DFT (r2SCAN) run on MnTiCl₆ (No. 148) finished: volume per atom = 23 Å³/atom
DFT (PBEsol) run on Na2TeF6 (P-31c) finished: volume per atom = 15 Å³/atom
r²SCAN+D3(BJ)-ATM run on C₁₀H₈BCl₂N₂ (No. 2) finished: volume per atom = 11 Å³/atom [expt.: volume 11.18 Å³/atom (100 K, diffraction)]
DFT (r2SCAN) run on Y6Au4AlGa (Cmmm) finished: volume per atom = 23 Å³/atom
r²SCAN+D4 run on H₃PO₄ (No. 8), under 2 GPa pressure finished: volume per atom = 8 Å³/atom [expt.: H3PO4 (P212121) at ambient pressure: volume 8.81 Å³/atom (295 K, diffraction)]
r²SCAN+rVV10 run on C₁₈H₁₀Br₂N₂O₄ (No. 14), under 1 GPa pressure finished: volume per atom = 10 Å³/atom [expt.: C18H10Br2N2O4 (P21/c) at ambient pressure: volume 11.16 Å³/atom (300 K, diffraction)]
rVV10 run on C26H8Br2F14N2O4 (P-1) finished: volume per atom = 11 Å³/atom [expt.: volume 11.57 Å³/atom (100 K, diffraction)]
DFT (PBEsol) run on Co3Cu (Pmmn) finished: volume per atom = 11 Å³/atom
DFT (r2SCAN) run on NiPtAu2Ag4 (Pm), +3% biaxial strain in the (001) plane finished: volume per atom = 17 Å³/atom
PET-OMat-S (machine-learned potential) run on Ba₂Ru₃O₈ (No. 12) finished: volume per atom = 15 Å³/atom
DFT (PBEsol) run on Li₃ZnSc₈Ni₄ (No. 139) finished: volume per atom = 17 Å³/atom
DFT (r2SCAN) run on Ti₈Co₆PdPt (No. 10) finished: volume per atom = 14 Å³/atom
DFT (PBEsol) run on V₅CoSi₂ (No. 115), +2.4% uniaxial strain parallel to [110] finished: volume per atom = 12 Å³/atom
DFT (r2SCAN) run on γ-TaNO, biaxially strained by -1.6% in the (100) plane finished: volume per atom = 13 Å³/atom [expt.: unstrained TaNO (C2/m): volume 13.51 Å³/atom (diffraction)]
MACE-MPA-0 (machine-learned potential) run on Y₃IrAl₃SnGe (No. 174), -0.75% uniaxial strain parallel to [112̄0] finished: volume per atom = 21 Å³/atom
DFT (PBEsol) run on Ga₇P₂Bi₂Sb₃ (No. 160), under 4 GPa pressure finished: volume per atom = 25 Å³/atom
DFT (PBEsol) run on Sr2Zn2As3 (C2/m) finished: volume per atom = 23 Å³/atom [expt.: volume 23.86 Å³/atom (173 K, diffraction)]
DFT (PBEsol) run on ordered PtCoSi₀.₇₅Ge₀.₂₅ (No. 6) finished: volume per atom = 13 Å³/atom
DFT (r2SCAN) run on ordered GaP₀.₄As₀.₂Sb₀.₄ (No. 119) finished: volume per atom = 24 Å³/atom
PET-OMAD-S (machine-learned potential) run on SrSc₄Ga₅ (No. 123) finished: volume per atom = 20 Å³/atom
Stillinger-Weber (force field) run on Cd₅Hg₂Se₂Te₅ (No. 160) finished: volume per atom = 32 Å³/atom
EAM (force field) run on Pd3Ni5 (Cmmm) finished: volume per atom = 13 Å³/atom
rev-vdW-DF2 run on Ga3AlTeSe3 (P3m1), at 1 GPa finished: volume per atom = 26 Å³/atom
DFT (r2SCAN) run on Cd₅Hg₂Se₇ (No. 160) finished: volume per atom = 29 Å³/atom
rVV10 run on Mo3Se2S2Te2 (Cm) finished: volume per atom = 22 Å³/atom
vdW-DF3-opt1 run on Ir₃Si₂ (No. 164), biaxially strained by +2% in the (0001) plane finished: volume per atom = 14 Å³/atom
hybrid DFT (HSE06) run on SrZn₅ (No. 216) finished: volume per atom = 20 Å³/atom [expt.: SrZn5 (Pnma): volume 19.59 Å³/atom (diffraction)]
DFT (PBEsol) run on Ta₃Cu₂Al₄ (No. 12) finished: volume per atom = 15 Å³/atom
DFT (r2SCAN) run on SrMgAg₅ (No. 119), biaxially strained by -1% in the (001) plane finished: volume per atom = 20 Å³/atom
PET-OMAD-S (machine-learned potential) run on ordered Sc₄CNSe₁.₅S₀.₅ (No. 12) finished: volume per atom = 15 Å³/atom
DFT (PBEsol) run on Ba₄PbSeI₂ (No. 10) finished: volume per atom = 42 Å³/atom
DFT (r2SCAN) run on ordered Hg₀.₃₇₅Cd₀.₆₂₅S₀.₈₇₅Se₀.₁₂₅ (No. 156) finished: volume per atom = 26 Å³/atom